Computed values

Task: estimate the LDA result for a sheet of RuNiCl6 (-1% biaxial strain in its plane).
Answer: electron affinity χ 5.80 eV

Experiment gives In0.5Al0.5P (zincblende random alloy, F-43m) a smallest direct gap of 2.6 eV (film, low-temperature optical absorption).
Q: What does WC give for InAlP2 [P-4m2] (-0.5% biaxial strain in the (001) plane)?
A: The computed smallest direct gap is 1.650 eV.

Q: What does MACE-MPA-0 (machine-learned potential) give for Al₂GaP₃ [No. 36] (Cmc21 order with 56% unlike pairs)?
A: The energy per atom referenced to the Cm atomic arrangement is 1.577 meV/atom.

Q: What does LDA give for S₃SeZn₄ [No. 6] (+0.75% uniaxial strain along [001])?
A: The hole effective mass (harmonic mean over directions) is 0.396 m_e, the E_strain is 0.287 meV/atom and the uniaxial tensile stress (negative in compression) is 0.637 GPa.